| Compound | Space group | System | Functional | Result | expt. |
|---|---|---|---|---|---|
| cesium tin bromide (CsSnBr3) | Pnma | - | r2SCAN+rVV10 | energy of formation -1.4 eV per atom | - |
| Ba3AgAu | Pnma | - | r2SCAN+rVV10 | density 6.03 g/cm³; energy above competing phases 32 meV/atom; cohesive energy 3.11 eV/atom; states at Fermi level 0.75 per eV per atom | - |
| Heusler Pd2TiSn | - | - | DFT-r2SCAN | energy of formation -0.6 eV per atom | - |
| K2Pt8Ge | Amm2 | - | DFT-PBEsol | net moment 0.0 μB per atom | - |
| YZrNbO6 | P2/c | - | DFT-r2SCAN | energy of formation -3.5 eV per atom | - |
| Cu2MgI4 | P-3m1 | (0001) surface | r2SCAN+rVV10 | surface energy 0.1 J/m² | - |
| Cs6ZrTeF8 | Fm-3m | - | r2SCAN+rVV10 | volume 26 Å³ per atom | - |
| Ga15Al16Si2As31 | R3m | - | HSEsol | computed band gap 0.4 eV | - |
| SnIrO4 | Cmmm | - | DFT-r2SCAN | shear modulus 91 GPa; Young's modulus 241 GPa | - |
| Li2Ga2Ge2Si8Se3 | P-3m1 | - | r2SCAN+rVV10 | volume 21 Å³ per atom | - |
| CaLa2O2 | I4/mmm | - | DFT-r2SCAN | density 3.82 g/cm³; energy above competing phases 87 meV/atom; cohesive energy 5.55 eV/atom; states at Fermi level 0.53 per eV per atom | - |
| In3Te4Se | R-3m | - | r2SCAN+rVV10 | net moment 0.0 μB per atom | - |
| SrPt3Al2(20-21) surface | P6/mmm | - | DFT-r2SCAN | surface energy 1.4 J/m² | - |
| Y2ThO4ClF | P-3m1 | - | DFT-r2SCAN | net moment 0.0 μB per atom | - |
| In2Sn2O7 | Fd-3m | - | DFT-HSE06 | computed band gap 2.0 eV | - |
| NbSbO5 | P21/c | - | DFT-r2SCAN | volume 12 Å³ per atom | - |
| Be2Sn3Se3S3Cl4 | P2/m | - | DFT-HSE06 | computed band gap 1.4 eV | - |
| Ni4Pt4Cu3In4Sn4 | Amm2 | - | DFT-r2SCAN | volume 17 Å³ per atom | - |
| Sc5SbTe5(101) surface | C2/m | - | r2SCAN+rVV10 | work function 3.9 eV | - |
| LiMg2AsI2(0001) surface | P-3m1 | - | r2SCAN+rVV10 | ionization potential 5.1 eV | - |
| Ti6Ga2Ge4C3 | C2/c | - | DFT-r2SCAN | bulk modulus 139 GPa | - |
| In2Si2O5 | Iba2 | no spin | DFT-r2SCAN | computed band gap 1.2 eV | - |
| Li8TlBi2InO12 | P2 | - | DFT-r2SCAN | volume 11 Å³ per atom | - |
| CuZn2AlSe4 | I-42m | - | DFT-r2SCAN | volume 22 Å³ per atom | - |
| potassium orthovanadate (K3VO4) | P213 | - | DFT-r2SCAN | energy of formation -2.4 eV per atom | - |
| monoclinic lithium zirconate | - | Vac(O) | r2SCAN, against HSE06's band edges | O vacancy's donor level below the conduction-band bottom 0.88 eV; defect's acceptor level, above the valence-band top 5.42 eV; defect's deepest level, from the nearer band edge 1.73 eV | - |
| InAlP2 | I-42d | - | r2SCAN+rVV10 | energy of formation -0.5 eV per atom | - |
| Ti16Ru15Ag | Fm-3m | - | DFT-r2SCAN | shear modulus 106 GPa; Young's modulus 274 GPa | - |
| zirconium diarsenide (ZrAs2) | P4/nmm | (110)-oriented surface | DFT-r2SCAN | surface energy 0.9 J/m² | - |
| manganese mononitride (MnN) | P63/mmc | - | DFT-r2SCAN | bulk modulus 197 GPa | MnN (I4/mmm): bulk modulus 173 GPa (powder, X-ray diffraction in a diamond anvil cell) |
| CsBiMgTeO6 | P312 | - | r2SCAN+rVV10 | computed band gap 3.3 eV | - |
| Sc5HfN5 | C2/m | (010) surface | r2SCAN+rVV10 | surface energy 1.6 J/m² | - |